formula & space group & system & functional & result & experiment \\
\hline
PdV$_{4}$ & Fmmm, orthorhombic & - & LDA & electronic DOS in a window of about ±0.2 eV centered on the Fermi energy 1.261 states/eV per atom & - \\
Bi$_{8}$Te$_{3}$ & R$\bar{3}$m, rhombohedral & - & SevenNet-0+D3(BJ) (machine-learned potential) & bulk modulus B 43 GPa & - \\
Nb$_{2}$Mg$_{4}$O$_{9}$ & P3, trigonal & - & HSE06 & E$_{form}$ -2.79 eV per atom & Nb2Mg4O9 (P-3c1): formation enthalpy = -4424 kJ/mol, or -3.057 eV/atom (powder, DSC heat of reaction of MgO with Nb2O5) \\
B$_{6}$NP$_{5}$ & Pmm2, orthorhombic & (001) in-plane biaxial strain of -3% & GFN1-xTB (tight binding) & electron effective mass m* 0.61 m₀ & - \\